First-principles data

According to GFN1-xTB (tight binding), monoclinic Co$_{2}$PtNiSi$_{4}$ (No. 6) (+2.4% [010] uniaxial strain) (remark: doubtful: it relaxed to a cell whose proportions differ from the given one's by over 8%) has a volume per atom of 13.8 Å³ per atom.
At the LDA level, trigonal GaAlP$_{2}$ (No. 156) (P = 20 GPa) shows a volume per atom of 16.8 Å³ per atom.
According to SCAN, RhCu (P-6m2) has a volume per atom of 12.7 Å³ per atom.
According to RPBE, trigonal Ba$_{2}$SrTi$_{3}$O$_{9}$ (No. 156) has a volume per atom of 13.6 Å³ per atom.
According to PBE+U, tetragonal Sr$_{2}$NiSi$_{2}$O$_{7}$ (No. 113) has a volume per atom of 14.2 Å³ per atom.
At the r²SCAN+D3(BJ)-ATM level, Ba3SnTi2O9 (P4/mmm) (-1% biaxial strain in the (100) plane) shows a volume per atom of 12.9 Å³ per atom.
When Y2O3 (Ia-3) is measured, the volume is 14.91 Å³/atom (diffraction). At the LAK level, hexagonal Y$_{2}$O$_{3}$ (No. 164) shows a volume per atom of 13.9 Å³ per atom.
In the lab, unstrained GaPO4 (C2221) shows a volume of 13.89 Å³/atom (diffraction). According to GGA-PBEsol, α-cristobalite GaPO$_{4}$ (-0.8% [010] uniaxial strain) has a volume per atom of 14.2 Å³ per atom.